compound	symmetry	system	functional	remark	result	experimental value
SnGe₇Si₄	P1, #1	under biaxial strain of -0.8% in the (001) plane	GFN1-xTB (tight binding)	-	elastic strain energy 1.470 meV per atom; half-trace of the in-plane stress tensor (compression negative) -1.233 GPa	-
TlHF2	R-3m	-	PET-MAD-S 1.6 (machine-learned potential)	-	average volume per atom 19.4 A^3/atom	-
ordered CdSe₀.₅Te₀.₅	P4̄m2, #115	-	DFT-PBEsol	-	average volume per atom 31.1 A^3/atom	-
ZrGa7	Fm-3m	-	DFT-r2SCAN	doubtful	DOS within ~0.2 eV of E_F 0.475 states/eV per atom	-
SrTiO₃	R3c, #161	-	DFT-PBEsol	-	lowest q = 0 optical phonon frequency ν_opt (minus sign if imaginary) 24.10 cm-1; average ε_∞ 6.149; n_avg (long-wavelength limit, mean over directions) 2.480; linear birefringence (e-ray index minus o-ray index) -0.031	SrTiO3 (Pm-3m): electronic permittivity = 6.1 (from refractive index squared); SrTiO3 (cubic, Pm-3m): refractive index = 2.38 (at 656.3 nm); SrTiO3 (phase not stated): size of the birefringence = 0.001 (single crystal, 99% 18O-substituted, ferroelectric, approximate low-temperature maximum, zero field, rotating analyzer)
PtTeO₄	I4̄, #82	-	DFT-PBEsol	doubtful	harmonic mean of the directional hole effective masses 3.250 m_e	-
Zn₂TiGeO₆	R3, #146	-	SevenNet-l3i5 (machine-learned potential)	-	heat of formation -1.92 eV atom⁻¹	-
ordered Hg₀.₄Cd₀.₆S₀.₈Se₀.₂	R3m, #160	-	DFT-r2SCAN	without LO-TO splitting	maximum zone-center phonon frequency (no LO-TO splitting) 290 cm-1	-
ordered FrLiHgTe₀.₅Se₁.₅	C2, #5	-	r2SCAN+D3(BJ)	doubtful	average ε_∞ 6.050; n_avg (long-wavelength limit, mean over directions) 2.460	-
ordered In₀.₅Ga₀.₂₅Al₀.₂₅Sb	Amm2, #38	-	PET-OMat-S (machine-learned potential)	-	bulk elastic modulus 41 GPa	-
ZrPt₂S₅Se	P3m1, #156	-	r2SCAN+D3(BJ)	-	density ρ 6.558 g cm⁻³; average nearest-neighbor distance 2.461 Å; a 3.611 Å; lattice constant c 16.16 Å; average of the 6 shortest interatomic distances from the Pt site 2.423 Å	-
ordered Hf₀.₅Ti₁.₅CN	I4/mmm, #139	-	rev-vdW-DF2	-	heat of formation -1.45 eV atom⁻¹	-
Rh₇In	Fm3̄m, #225	-	DFT-PBEsol	-	DOS within ~0.2 eV of E_F 1.035 states/eV per atom; modulus of rigidity (Hill average) 137.2 GPa; Hill-averaged Young's modulus 349.9 GPa; elastic stiffness coefficient c11 383.7 GPa; elastic stiffness coefficient c12 197.9 GPa; elastic stiffness coefficient c44 178.1 GPa	-
KHClI	Pm, #6	-	r2SCAN+SOC	doubtful	harmonic mean of the directional hole effective masses 1.344 m_e	-
Ag₂HgSnS₄	I4̄2m, #121	-	PET-MAD-S 1.6 (machine-learned potential)	-	bulk elastic modulus 53 GPa	-
ordered CdS₀.₄Te₀.₆	Imm2, #44	-	r2SCANh	-	calculated E_g^dir 1.276 eV	-
CaIn₂PbI₆	R3, #146	-	DFT-HSE06	-	calculated E_gap 3.16 eV	-
wurtzite BeS	P6₃mc, #186	at a pressure of 4 GPa	HSE06+BSE	-	lowest direct exciton binding energy 0.424 eV; index of refraction at 589 nm (excitons included) 2.498	-
wurtzite ZnO	P63mc	+1.2% biaxial strain in the (10-10) plane	r2SCAN+D4	-	average volume per atom 11.9 A^3/atom	unstrained ZnO (P63mc): volume = 11.80 Å³/atom (diffraction)
CaMgS₂	P4/mmm, #123	-	LC-ωPBE	-	calculated E_g^dir 8.301 eV	-
Pb3Se4	C2/m	on the lattice of Sn3Se4	DFT-r2SCAN	-	DOS within ~0.2 eV of E_F 0.435 states/eV per atom	-
ordered Cd₀.₈Zn₀.₂S	I4̄m2, #119	-	DFT (LDA)	-	average volume per atom 23.0 A^3/atom	-
CdZn₃Hg₂S₅Se	Cm, #8	-	DFT-PBEsol	-	lowest q = 0 optical phonon frequency ν_opt (minus sign if imaginary) 16.72 cm-1	-
α-cristobalite GeO₂	-	under biaxial strain of -0.5% in the (100) plane	DFT-r2SCAN	-	lowest q = 0 optical phonon frequency ν_opt (minus sign if imaginary) 71.90 cm-1; average ε_∞ 2.791; n_avg (long-wavelength limit, mean over directions) 1.671	unstrained GeO2 (P42/mnm): electronic permittivity = 4.1 (in the basal plane); unstrained GeO2 (amorphous): refractive index = 1.6 (glass)